First-principles data

At the r²SCAN level, Zn4V3 (P21/m) shows a mean atomic volume of 14 Å³/atom.
According to r2SCAN+rVV10, C5H3CuN5O2 (C2/c) has a mean atomic volume of 11 Å³/atom. As measured, C5H3CuN5O2 (C2/c) has a volume of 11.64 Å³/atom (293 K, diffraction).
According to r²SCAN, Pd9Mn2Hf (P4/mmm) has a mean atomic volume of 15 Å³/atom.
At the r²SCAN level, TiNiSn (Pnma) shows a mean atomic volume of 16 Å³/atom. Experimentally, TiNiSn (F-43m) has a volume of 17.44 Å³/atom (diffraction).